{"compound": "orthorhombic Ag2BaTe4Zr", "space_group": "Cmm2", "method": "GGA-PBE", "lattice constant a [Å]": 8.814, "lattice constant b [Å]": 10.64, "lattice constant c [Å]": 6.108, "density [g/cm³]": 5.537, "mean distance to the nearest neighbour [Å]": 2.848, "shortest distance from Te to its first shell of neighbours [Å]": 2.731}
{"compound": "HfZrNiGe4", "space_group": "Cmcm", "method": "GGA-PBE", "lattice constant a [Å]": 3.818, "lattice constant b [Å]": 32.98, "lattice constant c [Å]": 3.803}
{"compound": "GaSn", "space_group": "Imm2", "system": "+1% biaxial strain in the (001) plane", "method": "GGA-PBE", "lattice constant a [Å]": 5.532, "lattice constant b [Å]": 16.85, "lattice constant c [Å]": 3.106, "density [g/cm³]": 6.486, "mean distance to the nearest neighbour [Å]": 2.855, "shortest distance from Ga to its first shell of neighbours [Å]": 2.755}
{"compound": "cubic CoFePd2", "space_group": "Fm-3m", "method": "GGA-PBEsol", "lattice constant a [Å]": 5.946, "density [g/cm³]": 10.35, "mean distance to the nearest neighbour [Å]": 2.575}
{"compound": "YGaAs2", "space_group": "P3m1", "system": "at 4 GPa", "method": "GGA-PBE", "lattice constant a [Å]": 4.163, "lattice constant c [Å]": 7.228, "density [g/cm³]": 4.722, "mean distance to the nearest neighbour [Å]": 2.527, "mean distance from the Y site to its 4 nearest neighbours [Å]": 2.714}
{"compound": "TiSnSe4", "system": "sheet", "method": "GGA-PBE", "lattice constant a [Å]": 3.649, "lattice constant b [Å]": 6.622, "mean distance to the nearest neighbour [Å]": 2.615, "height between the outermost atoms [Å]": 3.156, "shortest distance from Ti to its first shell of neighbours [Å]": 2.594, "longest distance from Ti to its first shell of neighbours [Å]": 2.596}
{"compound": "V4AlSiC2", "space_group": "Pm", "system": "at 20 GPa", "method": "GGA-PBEsol", "lattice constant a [Å]": 4.356, "lattice constant b [Å]": 2.773, "lattice constant c [Å]": 7.000, "density [g/cm³]": 5.591, "mean distance to the nearest neighbour [Å]": 2.021, "mean distance from the V site to its first shell of neighbours [Å]": 2.016}
{"compound": "InGaPAs", "space_group": "R3m", "system": "+2.4% biaxial strain in the (0001) plane", "method": "r²SCAN", "lattice constant a [Å]": 4.187, "lattice constant c [Å]": 39.77, "density [g/cm³]": 4.792, "mean distance to the nearest neighbour [Å]": 2.498, "shortest distance from Ga to its first shell of neighbours [Å]": 2.447, "longest distance from Ga to its first shell of neighbours [Å]": 2.532}
{"compound": "monoclinic Ni2Si4TiW", "space_group": "P2/m", "method": "GGA-PBE", "lattice constant a [Å]": 4.573, "lattice constant b [Å]": 3.373, "lattice constant c [Å]": 6.968, "density [g/cm³]": 7.127, "mean distance to the nearest neighbour [Å]": 2.415, "β of the conventional cell [°]": 90.23}
{"compound": "cubic Na3PS4", "space_group": "I-43m", "system": "[111] axis strained uniaxially by +4.5%", "method": "GGA-PBEsol", "lattice constant a [Å]": 6.936, "density [g/cm³]": 2.278, "mean distance to the nearest neighbour [Å]": 2.334, "shortest distance from S to its first shell of neighbours [Å]": 2.058, "longest distance from S to its first shell of neighbours [Å]": 2.077, "mean transverse strain [%]": -1.928, "lab value": "unstrained Na3PS4 (I-43m): a = 6.978 Å (powder); unstrained Na3PS4 (cubic, I-43m): density 2.2 g/cm³ (approximate value)"}
{"compound": "Ge2Si5", "space_group": "Imma", "method": "GGA-PBE", "lattice constant a [Å]": 3.920, "lattice constant b [Å]": 27.45, "lattice constant c [Å]": 5.541, "density [g/cm³]": 3.183, "mean distance to the nearest neighbour [Å]": 2.385}
{"compound": "tetragonal Ni2Pt", "space_group": "I4/mmm", "system": "[110] axis strained uniaxially by +1.6%", "method": "GGA-PBE", "lattice constant a [Å]": 2.701, "lattice constant c [Å]": 10.42, "density [g/cm³]": 13.65, "mean distance to the nearest neighbour [Å]": 2.514, "shortest distance from Ni to its first shell of neighbours [Å]": 2.458, "longest distance from Ni to its first shell of neighbours [Å]": 2.701}
{"compound": "WMoTe4", "space_group": "P-6m2", "method": "rev-vdW-DF2", "lattice constant a [Å]": 3.535, "lattice constant c [Å]": 14.09, "density [g/cm³]": 8.607, "mean distance to the nearest neighbour [Å]": 2.734, "shortest distance from Mo to its first shell of neighbours [Å]": 2.731, "longest distance from Mo to its first shell of neighbours [Å]": 2.731}
{"compound": "Sn5C4Ge", "space_group": "R3m", "system": "at 5 GPa", "method": "GGA-PBEsol", "lattice constant a [Å]": 3.571, "lattice constant c [Å]": 46.55, "density [g/cm³]": 6.923, "mean distance to the nearest neighbour [Å]": 2.202, "mean distance from the Sn site to its first shell of neighbours [Å]": 2.172}
{"compound": "orthorhombic C2Ge2Si3Sn", "space_group": "Pmm2", "system": "+2% isotropic strain within the (001) plane", "method": "r²SCAN", "lattice constant a [Å]": 3.203, "lattice constant b [Å]": 7.978, "lattice constant c [Å]": 5.322, "density [g/cm³]": 4.545, "mean distance to the nearest neighbour [Å]": 2.095, "shortest distance from Ge to its first shell of neighbours [Å]": 2.389}
{"compound": "trigonal NbS6Sn2", "space_group": "P-3m1", "system": "at 3 gigapascals", "method": "rev-vdW-DF2", "lattice constant a [Å]": 3.540, "lattice constant c [Å]": 16.72, "density [g/cm³]": 4.783, "mean distance to the nearest neighbour [Å]": 2.535, "mean distance from the Nb site to its 6 nearest neighbours [Å]": 2.509}